Ag3Cl4F2Sc in I4/mmm, no. 139 by rSCAN -> hole effective mass (harmonic mean over directions) 2.117 m_0
Y2InVO7 in Cm by DFT (PBE) -> enthalpy of formation -2.76 eV/atom
Al2La3MnO9 in P4/mmm, no. 123 by DFT (PBEsol) -> highest spin magnetic moment among all atomic sites 3.369 μB
Sn3N4 in P31c by PW91 -> electron band mass 0.10 m_0
AlGa2Li3S6, 2D sheet by DFT (PBEsol) -> enthalpy of formation -0.92 eV/atom
C3GePb4 in Amm2, no. 38, biaxially strained by -1% in the (010) plane by r2SCAN meta-GGA -> mean atomic volume 21.7 Å^3/atom
CoPd3 in Pm-3m, no. 221 by MACE-MPA-0 (machine-learned potential) -> mean atomic volume 14.6 Å^3/atom
nickel trialuminide in I4/mmm, no. 139 by DFT (PBE) -> mean atomic volume 14.3 Å^3/atom
3C-silicon carbide in F-43m, no. 216, biaxially strained by -1% in the (111) plane by DFT (PBE) (remark: without LO-TO splitting) -> maximum zone-center phonon frequency (no LO-TO splitting) 797 cm⁻¹ [experiment: unstrained SiC (3C (zinc blende), F-43m): highest zone-centre phonon 797.5 cm⁻¹ (292 K, FTIR reflectance)]
CsF7HfNi in Cmcm, no. 63 by PBE+U -> mean atomic volume 15.5 Å^3/atom
Cu3Au-type NiPt3 by DFT (PBE) -> mean atomic volume 14.6 Å^3/atom
NiPdSi2 in Pmn21, no. 31, +3% uniaxial deformation along [001] by DFT (PBEsol) -> N(E) within ~0.2 eV of E_F 0.276 states/eV per atom
BaO6SrZr2 in Cmmm, no. 65 by SevenNet-l3i5 (machine-learned potential) -> mean atomic volume 15.0 Å^3/atom
AgBiO2 in C2/m, no. 12, +2.4% uniaxial deformation along [001] by DFT (PBEsol) -> theoretical minimum vertical band gap 1.990 eV
HgS2Zn in Cm, no. 8, biaxially strained by +1.6% in the (001) plane by GLLB-SC -> theoretical minimum vertical band gap 1.349 eV
AsBCo3O7 in Cm, no. 8 by PBE+U -> highest spin magnetic moment among all atomic sites 2.730 μB
O5TiW in Amm2, no. 38 by LAK -> N(E) within ~0.2 eV of E_F 0.057 states/eV per atom
AgIO6Sr2 in Fm-3m, no. 225 by DFT (PBE) (remark: without LO-TO splitting) -> maximum zone-center phonon frequency (no LO-TO splitting) 546 cm⁻¹
AlIn2P3 in P3m1, no. 156, fixed In2AlAs3 cell by PBE0@PBE -> theoretical minimum vertical band gap 1.908 eV
trigonal selenium in P3221, no. 154, -1.5% uniaxial deformation along [11-20] by revPBE+D3 (remark: without LO-TO splitting) -> maximum zone-center phonon frequency (no LO-TO splitting) 212 cm⁻¹ [experiment: unstrained Se (trigonal, P3121): highest zone-centre phonon 29.5 meV (A1 mode, Raman)]
Al3N4Sc in P-43m, no. 215 by DFT (PBEsol) -> hole effective mass (harmonic mean over directions) 1.962 m_0
Ge4PbSn in P3m1, no. 156 by PET-OMat-S (machine-learned potential) -> bulk modulus 44 GPa
BaZnFeH6 in F-43m by DFT (PBEsol) (remark: without LO-TO splitting) -> maximum zone-center phonon frequency (no LO-TO splitting) 1721 cm⁻¹
NbPtS4 in P2/m, no. 10, at 0.5 GPa by GFN1-xTB (tight binding) -> mean atomic volume 16.2 Å^3/atom
N2OZr2 in Cc, no. 9 by DFT (PBE) -> theoretical minimum vertical band gap 2.076 eV
Hf2SnSiO8 in I-4m2, -1.5% biaxial strain in the (110) plane by HSE06@PBE -> theoretical band gap 5.51 eV
Na2Nb2O3S3 in R3, no. 146 by r²SCAN+D3(BJ) (remark: doubtful: it includes the strain energy of another functional's geometry) -> enthalpy of formation -1.80 eV/atom
Al7Rh3TaW in P312, no. 149 by r2SCAN meta-GGA (remark: doubtful) -> N(E) within ~0.4 eV of E_F 0.611 states/eV per atom
Al2NP in P3m1, -1% biaxial strain in the (0001) plane by DFT-LDA -> strain-induced change in total energy 2.318 meV/atom, average in-plane normal stress (+ tensile, − compressive) -2.416 GPa
Se5Ta3Te3W in P3m1, no. 156 by DFT (PBE) -> N(E) within ~0.4 eV of E_F 0.579 states/eV per atom
FeO9Sr3V2 in P-3m1, no. 164 by r2SCAN meta-GGA -> net magnetization 0.27 μB/atom
3R-tungsten disulfide by rev-vdW-DF2 -> theoretical band gap 0.99 eV [experiment: optical gap 2.07 eV (3R)]